Sn4Pt (Ccce), +0.5% [100] uniaxial strain | HSE12 | volume 23 Å³/atom [measured: unstrained Sn4Pt (Ccce): volume = 23.39 Å³/atom (diffraction)]
NiCoGeSi3 (R3m) | r2SCAN-L | D(E) averaged from about 0.2 eV below to about 0.2 eV above E_F 0.205 states/eV per atom
ZnAuCdPd2 (Cmcm) | DFT-r2SCAN | D(E) averaged from about 0.2 eV below to about 0.2 eV above E_F 0.268 states/eV per atom
CsCl-type MnNi, +0.5% biaxial strain parallel to (001) | DFT-PBEsol | volume 12 Å³/atom [measured: unstrained MnNi (Pm-3m): volume = 13.23 Å³/atom (diffraction)]
Al2Ni3Co (Pmmm), parallel spin configuration | DFT-PBEsol | total magnetic moment per atom 0.3 μB per atom
PdCo2Fe2Ni2 (Pm), Pm site ordering, fraction of unlike pairs = 42% | DFT-r2SCAN | total magnetic moment per atom 1.6 μB per atom
AlGaPt2Zr2 (P-6m2), under +6.75% shear between [1-100] and [0001] | DFT (LDA) | D(E) averaged from about 0.2 eV below to about 0.2 eV above E_F 0.609 states/eV per atom
LiGe2As3 (Imm2) | mBEEF (remark: doubtful: it includes the strain energy of another functional's geometry) | formation energy per atom -0.2 eV atom⁻¹
Co3Ni2 (P4/mmm), +2.25% biaxial strain in the (110) plane | PET-OMat-S (machine-learned potential) | ΔE vs. the undeformed cell 6.770 meV atom⁻¹ | half-trace of the in-plane stress tensor (compression negative) 4.193 GPa
MoCr2WTi2 (C2/m), keeping the Zr2WCr2Mo lattice | OFR2 | D(E) averaged from about 0.2 eV below to about 0.2 eV above E_F 0.588 states/eV per atom
Al3Cu10Ni (P3m1), at p = 16 GPa | DFT-r2SCAN (remark: doubtful) | D(E) averaged from about 0.4 eV below to about 0.4 eV above E_F 0.356 states/eV per atom
AlGa2P3 (Cm) | DFT-PBEsol | computed E_g (direct) 1.452 eV